Calculated properties

DFT (r2SCAN) predicts that Mg2(BO3)F [Pnma] has a shear modulus of 65 GPa and a Young's modulus of 167 GPa.
DFT (r2SCAN) gives LaGd3 [P63/mmc] a shear modulus of 21 GPa and a Young's modulus of 53 GPa.
r2SCAN+U gives Nb4VO12 [P1] a shear modulus of 57 GPa and a Young's modulus of 142 GPa.
r2SCAN+rVV10 predicts that Na3Sr3GaAs4 [P63mc] has a shear modulus of 24 GPa and a Young's modulus of 60 GPa.
DFT (r2SCAN) gives La5C2Cl9 [P-1] a shear modulus of 18 GPa and a Young's modulus of 46 GPa.
DFT (r2SCAN) predicts that BaAgBi [P63/mmc] has a shear modulus of 24 GPa and a Young's modulus of 60 GPa.
DFT (r2SCAN) gives Ba3La4O9 [Cc] a shear modulus of 37 GPa and a Young's modulus of 98 GPa.
DFT (r2SCAN) gives SrCaAu2 [Pmma] a shear modulus of 19 GPa and a Young's modulus of 51 GPa.
DFT (r2SCAN) gives NaFe47Ge16 [I4/mmm] a shear modulus of 71 GPa and a Young's modulus of 185 GPa.
DFT (r2SCAN) predicts that ScNb3O9 [C2/c] has a shear modulus of 11 GPa and a Young's modulus of 28 GPa.
Experimentally, Be (P63/mmc) has a shear modulus of 141 GPa and a Young's modulus of 300 GPa (bulk). DFT (r2SCAN) predicts that Be [P63/mmc] has a shear modulus of 168 GPa and a Young's modulus of 348 GPa.
DFT (r2SCAN) gives Ba3IrIn [P21/c] a shear modulus of 8 GPa and a Young's modulus of 19 GPa.
r2SCAN+rVV10 gives Bi2Nb3S6 [P63/mcm] a shear modulus of 27 GPa and a Young's modulus of 72 GPa.
DFT (r2SCAN) gives Ru4Rh5 [R-3m] a shear modulus of 177 GPa and a Young's modulus of 445 GPa.
Experimentally, BaZrS3 (Pnma) has a Young's modulus of 84.2 GPa (single crystal, nanoindentation). r2SCAN+rVV10 predicts that perovskite BaZrS3 [Pnma] has a shear modulus of 36 GPa and a Young's modulus of 95 GPa.
r2SCAN+rVV10 gives Tl4SiS4 [Cc] a shear modulus of 8 GPa and a Young's modulus of 22 GPa.